Calculated properties

Q: What does PBE+D3(BJ) give for InGa3Se2S2 in P3m1?
A: The harmonic mean of the directional hole effective masses is 0.295 m0, the arithmetic mean of the Voigt and Reuss shear moduli is 18.64 GPa, the E_Hill is 46.79 GPa, the elastic constant C11 is 90.54 GPa and the elastic constant C12 is 25.67 GPa.

Task: estimate the HSE06 result for CuAu-ordered GaAlAs2 in P-4m2.
Answer: calculated smallest direct gap 1.543 eV

Q: What does PBE give for A15 V3Sb in Pm-3n?
A: The density is 7.601 g/cm^3, the mean distance to the closest neighbouring atom is 2.539 angstrom, the length of lattice vector a is 4.932 angstrom and the average of the 14 shortest interatomic distances from the V site is 2.866 angstrom.
Experimentally, it has a = 4.941 Å (A15).

Q: What does r2SCAN give for zinc-blende BN (under an applied pressure of 1.5 GPa)?
A: The V/N is 5.9 Å3/atom.
In the lab, BN (F-43m) at ambient pressure shows a volume of 5.91 Å³/atom (diffraction).

Q: What does PBE give for V2WTa2C5 in R-3m?
A: The V/N is 10.2 Å3/atom.

Q: What does rSCAN give for TiPbSr2O6 in I4/m, no. 87 (remark: doubtful: it includes the strain energy of another functional's geometry)?
A: The ΔE_f is -2.70 eV atom⁻¹.

Q: What does TPSS give for 3C-AlN?
A: The V/N is 10.6 Å3/atom.
In the lab, AlN (P63mc) shows a volume of 10.43 Å³/atom (diffraction).

Task: estimate the vdW-DF-C09 result for 2H-WSe2 in P6_3/mmc, no. 194 (+2.4% biaxial (0001) strain at constant perpendicular cell length).
Answer: calculated smallest direct gap 1.306 eV
Experiment gives unstrained WSe2 (P63/mmc) a smallest direct gap of 1.62 eV (300 K, piezoreflectance).